Simulation summary

Within r2SCAN meta-GGA, Ta₇Ir₆Cu intermetallic (space group #123) is found to have a volume of 15.7 A^3/atom.
Within r2SCAN meta-GGA, the tantalum vanadium oxide Ta₂VO₆ (space group #60) is found to have a volume of 11.5 A^3/atom. Measurements on Ta2VO6 (P42/mnm) find a volume of 11.05 Å³/atom (diffraction).
Within r2SCAN meta-GGA, the barium tungsten indium phosphide Ba₃WInP₄ (space group #182) is found to have a volume of 28.9 A^3/atom.
NiInGe (space group Cmce) was studied in r2SCAN meta-GGA, where its volume equals 16.6 A^3/atom.
the manganese gallium silicide MnGaSi (space group #51) was studied in r2SCAN meta-GGA, where its volume equals 14.0 A^3/atom.
Within LAK, the rubidium potassium silicide RbK₃Si₄ (space group #218) is found to have a volume of 31.9 A^3/atom.
SiP₂N₄S (space group #4) was studied in r2SCAN+rVV10, where its volume equals 13.0 A^3/atom.
Within r2SCAN+rVV10, GeSeS (space group #81) is found to have a volume of 25.1 A^3/atom.
Within r2SCAN meta-GGA, the yttrium gallium oxide Y₃GaO₆ (space group #11) is found to have a volume of 13.0 A^3/atom.
YNiZn₄ intermetallic (space group #65) was studied in r2SCAN meta-GGA, where its volume equals 15.8 A^3/atom.
the erbium iron nitride ErFe₃N₄ (space group #62) was studied in r2SCAN meta-GGA, where its volume equals 12.4 A^3/atom.
the calcium nickel phosphide Ca₂NiP₂ (space group #12) (no spin) was studied in r2SCAN+rVV10, where its volume equals 19.0 A^3/atom.
Within r2SCANh, Be19B2C9 (space group P63mc) is found to have a volume of 6.8 A^3/atom.
the titanium silicide Ti₈Si (space group #69) was studied in r2SCAN meta-GGA, where its volume equals 16.9 A^3/atom.
Within r2SCAN meta-GGA, samarium nitride (space group #225) is found to have a volume of 16.2 A^3/atom. Measurements on it find a volume of 16.08 Å³/atom (diffraction).
the molybdenum germanide Mo₉Ge (space group #115) was studied in r2SCAN meta-GGA, where its volume equals 15.6 A^3/atom.